DFT-LDA run on Ta₃Ni₂Al₄ (space group C222) finished: average volume per atom = 14.7 Å3/atom
MACE-MPA-0 (machine-learned potential) run on Ba₂SbTaO₆ (space group R3̄) finished: enthalpy of formation = -2.67 eV per atom
HSEsol run on Cu₂WS₂Se₂, 2D slab, ε_biax = -0.8% in plane finished: computed minimum vertical band gap = 2.583 eV
r2SCAN meta-GGA run on β-MnO₂ (space group P4₂/mnm), (001) plane strained biaxially by -1% finished: computed minimum vertical band gap = 0.373 eV [experiment: unstrained MnO2 (P42/mnm): band gap 0.26 eV (powder)]
r2SCAN meta-GGA run on LiCaGa (space group P6̄m2), biaxially strained by -2.4% in the (0001) plane, cell otherwise fixed finished: average nearest-neighbor distance ⟨dNN⟩ = 2.871 Å, shortest Li–neighbor distance in the first coordination shell = 2.710 Å, d_max from Li to its first coordination shell = 2.724 Å
DFT (PBE) run on Fe3AlO6 (space group R3), +1.6% uniaxial strain along [0001] finished: cell length a = 4.955 Å, lattice parameter c = 13.93 Å, mass per unit volume = 4.885 g/cm^3, average nearest-neighbor distance ⟨dNN⟩ = 1.915 Å, shortest Al–neighbor distance in the first coordination shell = 1.889 Å, d_max from Al to its first coordination shell = 1.986 Å
PBE+D3 run on zinc-blende GaP (space group F-43m) finished: VRH Poisson's ratio = 0.250, hardness (Vickers, empirical estimate) = 7.452 GPa, longitudinal sound velocity vl (polycrystalline) = 6.091 km/s, S-wave velocity of the polycrystalline material = 3.515 km/s, elastic-constant Debye temperature TD = 421.6 K [experiment: Poisson's ratio 0.31 (single crystal), Knoop hardness 9.45 GPa (25 g load, varies by ±1550 MPa with indenter orientation), longitudinal speed of sound 6.32 km/s (298 K), transverse speed of sound 3.75 km/s, Debye temperature 460 K (cubic)]
PET-OMAD-S (machine-learned potential) run on CuAu-I ordered InGaAs₂ (remark: without LO-TO splitting) finished: top zone-centre optical mode = 236 cm⁻¹
DFT (PBE) run on La₂ScAlO₆ (space group I4/m) (remark: doubtful: it includes the strain energy of another functional's geometry) finished: enthalpy of formation = -3.37 eV per atom
PBE+D3 run on AgCuAs₂S₂ (space group Pmn2₁), under uniaxial strain of -1.5% in the [100] direction finished: average volume per atom = 21.1 Å3/atom
DFT (PBEsol) run on FeCo (space group R3̄m) finished: total magnetic moment per atom = 1.93 μ_B/atom [experiment: FeCo (Pm-3m): saturation moment per atom 2.5 μB (0 K)]
r2SCAN meta-GGA run on MoC (space group P4/nmm), pressurized to 10 GPa finished: density of states within about 0.2 eV of the Fermi energy = 0.479 states/eV per atom, average Fermi velocity = 6.495 10⁵ m/s, enthalpy relative to the NiAs-type phase = 117.3 meV atom⁻¹